{"formula": "rhombohedral GeBi2SeTe3", "sg": "#160", "case": "+3.6% biaxial strain in the (11-20) plane, other dimensions held", "xc": "r2SCAN+rVV10", "remark": "without LO-TO splitting", "maximum zone-center phonon frequency (no LO-TO splitting) [cm^-1]": 176}
{"formula": "orthorhombic ReNbB2", "sg": "#38", "xc": "PET-OMat-S (machine-learned potential)", "remark": "without LO-TO splitting", "maximum zone-center phonon frequency (no LO-TO splitting) [cm^-1]": 701}
{"formula": "2H-VTe2", "xc": "HSE06+D3(BJ)", "remark": "without LO-TO splitting", "maximum zone-center phonon frequency (no LO-TO splitting) [cm^-1]": 334}
{"formula": "orthorhombic RbO2Cl", "sg": "#63", "case": "-0.5% biaxial strain in the (001) plane", "xc": "r²SCAN", "remark": "without LO-TO splitting", "maximum zone-center phonon frequency (no LO-TO splitting) [cm^-1]": 829}
{"formula": "orthorhombic Ba4BiCl5", "sg": "#71", "xc": "GGA-PBEsol", "remark": "without LO-TO splitting", "maximum zone-center phonon frequency (no LO-TO splitting) [cm^-1]": 176}
{"formula": "orthorhombic CsMgZn3Sb3", "sg": "#25", "case": "on the lattice of CsMgZn3As3", "xc": "r²SCAN", "remark": "without LO-TO splitting", "maximum zone-center phonon frequency (no LO-TO splitting) [cm^-1]": 305}
{"formula": "hexagonal InP", "sg": "#194", "case": "at 2 GPa", "xc": "HSE12s", "remark": "without LO-TO splitting", "maximum zone-center phonon frequency (no LO-TO splitting) [cm^-1]": 281, "lab value": "InP (zinc blende (B3), F-43m) at ambient pressure: highest zone-centre phonon = 306.9 cm⁻¹ (confocal micro-Raman)"}
{"formula": "rock salt CsBr", "xc": "r²SCAN", "remark": "without LO-TO splitting", "maximum zone-center phonon frequency (no LO-TO splitting) [cm^-1]": 74, "lab value": "CsBr (Pm-3m): highest zone-centre phonon = 76.39 cm⁻¹ (measured phonon dispersion)"}
{"formula": "rhombohedral Ga4Al3As7", "sg": "#160", "xc": "GGA-PBEsol", "remark": "without LO-TO splitting", "maximum zone-center phonon frequency (no LO-TO splitting) [cm^-1]": 377}
{"formula": "monoclinic SnSi6C", "sg": "#6", "case": "-0.75% biaxial strain in the (100) plane", "xc": "PET-OMat-S (machine-learned potential)", "remark": "without LO-TO splitting", "maximum zone-center phonon frequency (no LO-TO splitting) [cm^-1]": 714}
{"formula": "MnSTe", "sg": "F-43m", "case": "on the lattice of ReSTe", "xc": "r²SCAN", "remark": "without LO-TO splitting", "maximum zone-center phonon frequency (no LO-TO splitting) [cm^-1]": 458}
{"formula": "SiGe", "sg": "R-3m", "xc": "GGA-PBEsol", "remark": "without LO-TO splitting", "maximum zone-center phonon frequency (no LO-TO splitting) [cm^-1]": 480, "lab value": "Si0.5Ge0.5 (diamond-type random alloy, Fd-3m): highest zone-centre phonon = 490 cm⁻¹ (film, 300 K, Raman scattering)"}
{"formula": "monoclinic Ge5Si3", "sg": "#8", "case": "-1% biaxial strain in the (010) plane", "xc": "HSE", "remark": "without LO-TO splitting", "maximum zone-center phonon frequency (no LO-TO splitting) [cm^-1]": 425}
{"formula": "Ga2Al3Sb5", "sg": "Cm", "xc": "GGA-PBEsol", "remark": "without LO-TO splitting", "maximum zone-center phonon frequency (no LO-TO splitting) [cm^-1]": 317}
{"formula": "monoclinic BaSr2NiO4", "sg": "#15", "case": "at 7.5 GPa", "xc": "GGA-PBEsol", "remark": "without LO-TO splitting", "maximum zone-center phonon frequency (no LO-TO splitting) [cm^-1]": 655}
{"formula": "rhombohedral CsAuF6", "sg": "#148", "xc": "r²SCAN", "remark": "without LO-TO splitting", "maximum zone-center phonon frequency (no LO-TO splitting) [cm^-1]": 623, "lab value": "highest zone-centre phonon = 640 cm⁻¹ (powder, infrared absorption)"}
{"formula": "Cu2O3", "sg": "Fdd2", "xc": "r²SCAN", "remark": "without LO-TO splitting", "maximum zone-center phonon frequency (no LO-TO splitting) [cm^-1]": 644}
{"formula": "trigonal Ga5AlN2P4", "sg": "#156", "case": "on the lattice of Ga5AlN2As4", "xc": "GGA-PBEsol", "remark": "without LO-TO splitting", "maximum zone-center phonon frequency (no LO-TO splitting) [cm^-1]": 569}
{"formula": "trigonal Hg3Se2Te", "sg": "#156", "xc": "GGA-PBEsol", "remark": "without LO-TO splitting", "maximum zone-center phonon frequency (no LO-TO splitting) [cm^-1]": 171}
{"formula": "orthorhombic Ca2SnTe3", "sg": "#71", "xc": "GGA-PBEsol", "remark": "without LO-TO splitting", "maximum zone-center phonon frequency (no LO-TO splitting) [cm^-1]": 179}
{"formula": "L12 Ag3In", "case": "+5.4% shear strain between [110] and [001]", "xc": "PET-MAD-S 1.6 (machine-learned potential)", "remark": "without LO-TO splitting", "maximum zone-center phonon frequency (no LO-TO splitting) [cm^-1]": 153}
{"formula": "rhombohedral BaMoF6", "sg": "#148", "xc": "r²SCAN", "remark": "doubtful: the run may have ended in a false, metastable or unconverged electronic or spin state; without LO-TO splitting", "maximum zone-center phonon frequency (no LO-TO splitting) [cm^-1]": 628}
{"formula": "CsCl-type RuAl", "case": "-4.5% uniaxial strain along [111], other dimensions held", "xc": "r²SCAN", "remark": "without LO-TO splitting", "maximum zone-center phonon frequency (no LO-TO splitting) [cm^-1]": 399}
{"formula": "Fe3MgSn2", "sg": "P6/mmm", "xc": "MACE-MPA-0 (machine-learned potential)", "remark": "without LO-TO splitting", "maximum zone-center phonon frequency (no LO-TO splitting) [cm^-1]": 266}